DFT results

Au at the Pt position in orthorhombic MoPt [Pmma, no. 51] (Au doping level: 25%) was studied in DFT (r2SCAN), where its near-Fermi-level density of states (DOS, window half-width ≈ 0.4 eV) equals 0.654 states/eV per atom.
The (010) surface of ZrTiS4 [P21/m] (3.7 Å film) was studied in DFT (r2SCAN) (remark: doubtful: it includes the strain energy of another functional's geometry), where its surface energy γ equals 0.24 J m-2.
InAl3Sb4 [Pmm2] was studied in HSE06@PBE, where its calculated largest energy gap near the Fermi level equals 1.453 eV and its calculated energy separation between the highest filled and lowest empty states equals 1.453 eV.
Within DFT (LDA), a (110) slab of c-boron nitride (7.6-Å-thick slab) is found to have a calculated min. direct gap of 2.969 eV. In the lab, BN (hexagonal (layered), P63/mmc) shows a smallest direct gap of 6.42 eV (film, 300 K, photocurrent excitation spectroscopy).